Calculated properties

Na₂Li₂TiS₂O₂ (space group C2/m), at a pressure of 4 GPa; DFT (LDA) (remark: doubtful: the gap is so narrow that the bands may be crossed or inverted); calculated minimum vertical band gap 0.077 eV
Se (space group P-1), at 1 GPa; HSE12; onset energy of strong light absorption (abs. coeff. 10/μm) 2.240 eV; optical reflectivity at a wavelength of 589 nm 36.68 %; 589 nm refractive index 4.059; optical constant k at λ = 589 nm 0.219; 193 nm refractive index 1.517; optical constant k at λ = 193 nm 1.652; vs experimental value: Se (amorphous) at ambient pressure: refractive index 2.92 (at 589 nm, 298 K)
BaSrGa4O8 (space group P1); HSE06+BSE; BSE refractive index at 589 nm 1.922
Ag₃Cu₃Sn₂ (space group R3m), at a pressure of 1.5 GPa; DFT (PBEsol); density of states within about 0.2 eV of the Fermi energy 0.218 states/eV per atom
gamma TiAl, +2.25% [110] uniaxial strain, lateral dimensions fixed; r2SCAN+rVV10; density of states within about 0.2 eV of the Fermi energy 0.822 states/eV per atom; average electron speed at the Fermi level 3.989 10⁵ m/s; strain energy 4.677 meV per atom; uniaxial stress (+ tensile, − compressive) 4.289 GPa
cubic Cu₃N; DFT (LDA); volume 13.1 Å³/atom; vs experimental value: volume 13.87 Å³/atom (diffraction)
V₂SnO₆ (space group P3̄1m), spin-polarized, FM; DFT (LDA); net spin moment 0.17 μB per atom
Rb₃TeO₃F₃ (space group R3); SevenNet-l3i5 (machine-learned potential) (remark: without LO-TO splitting); ω_max(Γ) 738 1/cm
Hf₂Zr₂TiS₁₀ (space group R3m); MACE-MPA-0 (machine-learned potential); formation energy from the elements -1.26 eV/atom
Mn₂N (space group Pnnm), under biaxial strain of -1% in the (001) plane; PBEsol+DMFT; maximum dynamically screened moment of a d shell in the paramagnetic state 2.514 Bohr magnetons; highest instantaneous on-site magnetic moment of the d electrons 3.033 Bohr magnetons
C3H6N2S (space group P21/c); MS1 (remark: doubtful: the cells may differ in a second way, such as a distortion that only some of them made, so their differences needn't come from the stated change); calculated band-gap energy 4.18 eV
LaGaH₆ (space group R3̄m); hybrid DFT (HSE06); volume 9.4 Å³/atom